First-principles data

BLYP run on Ba3Er2P4S16 (Pbcn) finished: mean atomic volume = 27.7 Å^3/atom; vs experiment: volume = 24.56 Å³/atom (293 K, diffraction)